Calculated properties

Compound, Space group, Case, Theory, Remark, Result, measured
Janus PtSSe, P3m1, "sheet, 3 layers", PBE+D3(BJ), -, energy of cleavage 0.75 J m⁻², -
Al3InN4, P-43m, "Vac_N^0 center, 32-atom supercell, referenced to the pure elements", PET-OMat-S+D3(BJ) (machine-learned potential), -, defect formation enthalpy ΔH_f 3.24 eV, -
GaAlN2, -, "(11-20) film, about 8 Å thick, with B for the outermost Ga", r2SCAN, -, calculated E_g^dir 2.542 eV, -
3R-MoSe2, R3m, "two-dimensional crystal, 3L", HSE06@PBE, doubtful, E_vac − E_VBM 4.98 eV, -
KI, Immm, "Te_I center, 12.5% Te doping, -2.25% biaxial strain in the (110) plane", PBEsol, -, a 4.849 Å; lattice constant b 5.088 Å; lattice constant c 6.857 Å; ⟨d⟩ from the doped site to its 6 NNs 3.505 Å; volume change per atom 0.642 %, -
AlN, -, "Sc_Al center, 1 out of 18", PET-MAD-S 1.6 (machine-learned potential), -, energy of substitution 0.02 eV, -
CdCl2, P-4m2, "two-dimensional crystal, 1L", PBE+D3(BJ), -, electron affinity 4.27 eV, -
CsCl-type HfCo, -, -, PBE, -, volume 15.8 A^3/atom, volume = 15.84 Å³/atom (diffraction)
TiNbC2, R-3m, "(10-10) slab, 5.4 Å thin film", r2SCAN, -, density of states within about 0.2 eV of the Fermi energy 0.571 states/eV per atom, -
CsRbSe, P4/nmm, "(100) slab, 5.7 Å thin film", HSE06@PBE, -, E_vac − E_VBM 3.62 eV, -
rock-salt LuS, -, "(110) slab, 11.3 Å thin film", PBEsol, -, work function 3.10 eV, -
FeSbAs, Pmn21, "(100) slab, 7.5 Å thin film", LDA, doubtful, density of states within about 0.2 eV of the Fermi energy 0.838 states/eV per atom, -